Task: estimate the B3PW91 result for In5NP3As in Imm2.
Answer: calculated direct band gap 0.812 eV

Task: estimate the HSE06 result for ordered Ca2AsCl0.5Br0.5 in P2/m.
Answer: calculated direct band gap 2.194 eV and direction-averaged hole mass m_h (harmonic mean) 0.604 m_0

Q: What does evGW@r2SCAN give for CsGaS2-mC16?
A: The calculated direct band gap is 5.669 eV.

Q: What does QSGW give for SrNbNO2 in P4mm?
A: The calculated direct band gap is 4.158 eV.
Experimentally, SrNbNO2 (alloy, I4/mcm) has a band gap of 1.9 eV (optical absorption edge).

Task: estimate the HSE06 result for ordered Mg0.5Cd0.5S0.5Se0.5 in P4/mmm.
Answer: calculated direct band gap 1.957 eV, Hill shear modulus 40.80 GPa, Young's modulus (Voigt–Reuss–Hill average) 103.4 GPa, stiffness matrix element C11 129.8 GPa, stiffness matrix element C12 47.65 GPa and stiffness matrix element C13 45.64 GPa

Q: What does LDA give for Rb2ScInBr6 in R3 (on the lattice of K2ScInBr6)?
A: The calculated direct band gap is 2.123 eV.

Q: What does HSE06 give for B4PAsSb2 in Amm2 (+1.5% biaxial strain in the (010) plane)?
A: The calculated direct band gap is 1.263 eV.

Q: What does rVV10 give for TeS2 in C2 (+4.5% shear strain between [001] and [010]) (remark: doubtful: it relaxed to a cell whose proportions differ from the given one's by over 8%)?
A: The calculated direct band gap is 1.144 eV.

Task: estimate the HSE12s result for ScVO4 in P2/c.
Answer: calculated direct band gap 3.922 eV
When ScVO4 (I41/amd) is measured, the optical gap is 3.49 eV (77 K, lowest band of the luminescence excitation spectrum).

Task: estimate the HSE06 result for AlPbO3 in P-31m (on the lattice of AlGeO3).
Answer: calculated direct band gap 2.389 eV

Q: What does GW (G₀W₀@r2SCAN) give for K2Na2HfTe4 in C222?
A: The calculated direct band gap is 3.606 eV.

Q: What does HSE06 give for ordered In0.75Al0.25P0.75As0.25 in Amm2?
A: The calculated direct band gap is 1.581 eV.

Q: What does HSE06 give for ZrRhCuSn in F-43m (remark: doubtful)?
A: The calculated direct band gap is 1.517 eV.

Task: estimate the HSE06 result for LaAuSe2 in C2/m.
Answer: calculated direct band gap 1.994 eV

Q: What does HSE06 give for BeTe in F-43m?
A: The calculated direct band gap is 4.505 eV.
As measured, BeTe (F-43m) has a smallest direct gap of 4.2 eV.

Q: What does HSE06 give for BaNb2O6 in C2/m?
A: The calculated direct band gap is 5.215 eV.
Measurements on BaNb2O6 (C2221) find a band gap of 3.77 eV (powder, diffuse reflectance).

Q: What does HSE06 give for CaMg2N2 in P-3m1 (-2.25% uniaxial strain along [0001])?
A: The calculated direct band gap is 3.356 eV.
In experiments on unstrained CaMg2N2 (trigonal P-3m1), the band gap is 3.2 eV (powder, 300 K, diffuse reflectance).

Task: estimate the HSE06 result for tetragonal PbTiO3 in P4mm.
Answer: calculated direct band gap 3.986 eV

Q: What does HSE06 give for ordered In0.8Ga0.2As in Imm2 (on the lattice of In4GaP5)?
A: The calculated direct band gap is 1.139 eV.
In the lab, In0.8Ga0.2As (alloy, F-43m) shows a band gap of 0.51 eV (film, 300 K, direct, epitaxial single crystal on (100) GaAs, n = 1e17 to 1e18 cm-3, electroreflectance).

Q: What does r2SCAN give for Sr2LuAsO6 in C2/m?
A: The calculated direct band gap is 4.471 eV.

Q: What does PBEsol give for Na3AuO in Pm-3m (+3% biaxial strain in the (001) plane)?
A: The calculated direct band gap is 0.970 eV.

Q: What does sX-LDA give for CdZn5S3Te3 in P3m1?
A: The calculated direct band gap is 0.268 eV.

Q: What does HSE06 give for CuAgZnSiSe4 in I-4?
A: The calculated direct band gap is 1.441 eV.

Q: What does r2SCAN give for ordered Cd0.5Zn0.5Te in R3m?
A: The calculated direct band gap is 1.214 eV.

Q: What does LDA give for Rb2CuAgZn2Se4 in C2/m (-2.4% uniaxial strain along [100], other dimensions held)?
A: The calculated direct band gap is 1.565 eV.

Q: What does DD-r2SCANH give for SrMoSe4 in I4_1/a?
A: The calculated direct band gap is 1.221 eV.

Task: estimate the DD-RSH-CAM result for NaNbS3 in R-3.
Answer: calculated direct band gap 2.399 eV

Task: estimate the LDA result for ordered Hg0.4Zn0.6S in R3m.
Answer: calculated direct band gap 0.312 eV

Q: What does HSE06 give for NaBa4CuC2O10 in I-42m (at 12 GPa)?
A: The calculated direct band gap is 3.798 eV.

Q: What does r2SCAN give for ordered Cd0.5Zn0.5O in Pmc2_1?
A: The calculated direct band gap is 0.468 eV.

Task: estimate the revM11 result for YScIn2N4 in P4/mmm (+2.4% biaxial strain in the (001) plane) (remark: doubtful).
Answer: calculated direct band gap 5.816 eV

Task: estimate the MS2 result for ordered Sn0.125Ge0.125Si0.75 in Pmm2 (at 3 GPa).
Answer: calculated direct band gap 0.668 eV